Computed values

2H-molybdenum ditelluride, +2% strain applied along the [11-20] axis by rev-vdW-DF2 -> calculated E_g^dir 0.948 eV [experiment: unstrained MoTe2 (P63/mmc): smallest direct gap 1.06 eV (spectroscopic ellipsometry)]
ethanedinitrile (space group Pbca), at 4 gigapascals by HSE06+D3 -> calculated E_g^dir 5.431 eV
ScCd2BiO6 (space group R3) by r2SCAN+D3(BJ)-ATM -> calculated E_g^dir 1.706 eV
MgCuP (space group F-43m) by TPSS -> calculated E_g^dir 0.829 eV
SrCaZr2O6 (space group Pmc21) by HSE06 hybrid DFT -> calculated E_g^dir 5.553 eV
Ge2STe3 (space group Cm), +1.6% equibiaxial strain in (001), other strain components zero by MS-B86bl (remark: doubtful: a control may not isolate what it is meant to, or may not be quite as described) -> calculated E_g^dir 0.510 eV
gamma-GaSe (space group R3m), +1.5% shear strain between [11-20] and [1-100] by SCAN+rVV10 -> calculated E_g^dir 1.202 eV [experiment: unstrained GaSe (R3m): band gap 2.0 eV]
Mo2W2Se7S (space group Cm), -1.5% strain applied along the [001] axis by r2SCAN+rVV10+SOC -> calculated E_g^dir 0.985 eV
SnZnSe2 (space group P63mc) by evGW@r2SCAN -> calculated E_g^dir 1.868 eV
Ba2AgP (space group R-3m) by GGA-PBEsol -> calculated E_g^dir 0.712 eV
Rb2Li2GeO4 (space group C2/m), on the lattice of Rb2Li2PbO4 by DFT-LDA -> calculated E_g^dir 1.887 eV
Mg2CdZnTe4 (space group P-4m2) by HSE06 hybrid DFT -> calculated E_g^dir 2.390 eV
stannous oxide (space group Pmn21), +1.2% [100]/[001] shear strain by DD-RSH-CAM -> calculated E_g^dir 3.032 eV [experiment: unstrained SnO (P4/nmm): smallest direct gap 2.27 eV]
Ba4MgTe5 (space group R-3m) by sX-LDA -> calculated E_g^dir 2.051 eV
Cs3Ag3Sb2 (space group R-3m) by GGA-PBEsol -> calculated E_g^dir 1.374 eV
GaBNAs (space group P-6m2), -1% (0001) biaxial strain by HSE06+D3 -> calculated E_g^dir 0.670 eV, E_strain 5.892 meV per atom, avg. in-plane stress (+ = tension) -5.659 GPa
W3Se2Te4 (space group P3m1) by HSE06 hybrid DFT -> calculated E_g^dir 0.735 eV
calcium trisulfide (space group Aea2), -2.25% equibiaxial strain in (001), other strain components zero by GAM -> calculated E_g^dir 1.458 eV
NaAg2YCl6 (space group R-3) by r2SCANh+SOC -> calculated E_g^dir 4.582 eV
InNbO4 (space group Pnc2) by AK13 -> calculated E_g^dir 3.786 eV
zinc(II) sulfide (space group P3m1) by TASK -> calculated E_g^dir 3.787 eV [experiment: ZnS (sphalerite, F-43m): band gap 3.6 eV]
Li3PSe4 (space group Pmn21) by GW (G0W0 from HSE06) -> calculated E_g^dir 3.846 eV
BeAg2GeS4 (space group I-4), +2.25% [110]/[001] shear strain by r2SCAN meta-GGA -> calculated E_g^dir 1.960 eV
ZnInAsSe (space group R3m), -0.5% (0001) biaxial strain by GGA-PBEsol (remark: doubtful: the gap is so narrow that the bands may be crossed or inverted) -> calculated E_g^dir 0.040 eV